DFT results

When C6H4BrNO3 (P21/c) is measured, the volume is 12.58 Å³/atom (293 K, diffraction). According to HSE06+D3, C6H4BrNO3 (P21/c) has a cell volume per atom of 12 Å^3/atom. At the r2SCAN level, rhombohedral MgZn$_3$S$_4$ (R3m) shows a cell volume per atom of 20 Å^3/atom. According to MACE-MPA-0 (machine-learned potential), MnAgCuAl (F-43m) (+1% biaxial strain in the (001) plane) has a cell volume per atom of 15 Å^3/atom. At the PBEsol level, La4AgAuPb4 (Cm) shows a cell volume per atom of 29 Å^3/atom. At the PBEsol level, monoclinic AuCu$_3$Sn$_4$ (C2/m) ((100) biaxial strain, ε = -1.6%) shows a cell volume per atom of 19 Å^3/atom. According to MACE-MPA-0 (machine-learned potential), rhombohedral LiSc$_2$BiO$_6$ (R3) (R3 chemical order, 100% hetero-pairs) has a cell volume per atom of 13 Å^3/atom. At the PBEsol level, monoclinic RuCo$_2$Ni (Cm) (at a pressure of 4 GPa) shows a cell volume per atom of 11 Å^3/atom. According to SevenNet-0 (machine-learned potential), rhombohedral Nb$_2$Co$_3$Cu (R-3m) ((10-10) biaxial strain, ε = +1%) has a cell volume per atom of 13 Å^3/atom. According to PBEsol, TiAuAl (P63/mmc) (+1.5% biaxial strain in the (10-10) plane) has a cell volume per atom of 16 Å^3/atom. At the MACE-MPA-0 (machine-learned potential) level, tetragonal magnesium metaborate (I4/m) shows a cell volume per atom of 10 Å^3/atom. At the GFN1-xTB (tight binding) level, rhombohedral Sn$_3$Ge$_6$C (R3m) shows a cell volume per atom of 24 Å^3/atom. At the PBEsol level, triclinic copper silicofluoride (P-1) shows a cell volume per atom of 11 Å^3/atom. According to GFN1-xTB (tight binding), monoclinic Ge$_3$Si$_3$C$_2$ (Pm) ((001) biaxial strain, ε = +0.5%) has a cell volume per atom of 18 Å^3/atom. According to PBEsol, monoclinic Al$_4$InGaP$_4$As$_2$ (Cm) has a cell volume per atom of 22 Å^3/atom. At the r2SCAN level, CuGaClBr3 (P1) shows a cell volume per atom of 29 Å^3/atom. At the r2SCAN+D3(BJ) level, rhombohedral Zr$_2$TiS$_3$Se$_3$ (R3) (+1% [11-20] uniaxial strain) shows a cell volume per atom of 23 Å^3/atom. In experiments on BiO2 (P21/m), the volume is 23.80 Å³/atom (298 K, diffraction). According to PET-OMat-S (machine-learned potential), BiO2 (I41/amd) has a cell volume per atom of 18 Å^3/atom. According to rSCAN, YMoN3 (Ama2) has a cell volume per atom of 15 Å^3/atom. According to PBEsol, orthorhombic YRuIr (Imma) ((001) biaxial strain, ε = -1.2%) has a cell volume per atom of 17 Å^3/atom. At the PET-OMat-S (machine-learned potential) level, Fe7Mn3 (P3m1) shows a cell volume per atom of 10 Å^3/atom. According to r2SCAN, monoclinic In$_3$GaP$_3$Sb (Cm) (-3% [010] uniaxial strain) has a cell volume per atom of 26 Å^3/atom. At the SevenNet-0 (machine-learned potential) level, monoclinic PbHg$_4$Se$_2$Te$_3$ (C2/m) shows a cell volume per atom of 29 Å^3/atom. According to rVV10, rhombohedral CH$_6$F$_6$N$_3$Bi (R-3m) has a cell volume per atom of 10 Å^3/atom. At the MACE-MPA-0 (machine-learned potential) level, tetragonal Cu$_6$NbVTe$_8$ (P-4m2) shows a cell volume per atom of 27 Å^3/atom.